DFT results

Ba3Sr3P3ICl2 (space group Cm, #8), -3.6% biaxial strain in the (001) plane / HLE17 / calculated electronic band gap 1.94 eV
PbPtWO6 (space group P312) / hybrid DFT (HSE06) / calculated electronic band gap 2.94 eV
RhPt2Zn (space group Cmmm), -3% biaxial strain in the (001) plane / HSEsol / calculated electronic band gap 0.00 eV
YNbO4 (space group P2/c, #13), -1.2% uniaxial strain along [100] / DFT (PBEsol) / calculated electronic band gap 3.41 eV [measured: unstrained YNbO4 (monoclinic fergusonite, C2/c): band gap = 4.55 eV (powder, UV-vis diffuse reflectance)]
Al4P2AsSb (space group Amm2), -0.75% biaxial strain in the (001) plane / DFT (r2SCAN) / calculated electronic band gap 0.64 eV
Hg4SSe2Te (space group R3m) / MS1 / calculated electronic band gap 0.00 eV
TiWPtCu (space group Pmmm, #47) / hybrid DFT (HSE06) / calculated electronic band gap 0.00 eV
Ba2RuAlO6 (space group Fm-3m, #225) / hybrid DFT (HSE06) (remark: not the ground state) / calculated electronic band gap 1.88 eV